RbGeAs (P3m1), on the lattice of KGeAs by sX-LDA -> calculated smallest direct gap 0.505 eV
InPbS3 (P-31m) by r²SCAN+D3(BJ) -> softest optical mode frequency at q = 0 (negative if unstable) 28.50 cm^-1
B2 Be1 C2 (Pnnm) by r²SCAN -> volume per atom 7.6 Å3/atom
Ge1 Si3 (C2/m) by r²SCAN -> unit-cell edge length a 12.88 Å, lattice constant b 3.886 Å, c 6.727 Å, D<sub>calc</sub> 3.141 g/cm³, ⟨d<sub>NN</sub>⟩ 2.363 Å, conventional unit-cell parameter β 100.0 degrees
C4 Cd1 Hg1 N4 S4 (I-4) by GGA-PBEsol -> calculated smallest direct gap 2.842 eV; vs experiment: band gap 3.27 eV
Ag1 Cs1 F6 Se1 (P312) by HSE06+BSE -> lowest direct exciton binding energy 2.907 eV, E<sub>opt</sub> (first bright exciton) 2.593 eV
γ-TiAl (P4/mmm) by r²SCAN (remark: without LO-TO splitting) -> highest phonon wavenumber at q = 0 (without LO–TO splitting) 315 cm^-1
Ba2 Cu3 O6 Sr1 (C2/m), (100) biaxial strain, ε = +0.8% by GGA-PBEsol (remark: doubtful: the average over energy may be far from the value at the Fermi level itself, and can even change the other way) -> density of electronic states g(E) within roughly 0.4 eV on either side of the Fermi level 0.294 states/eV per atom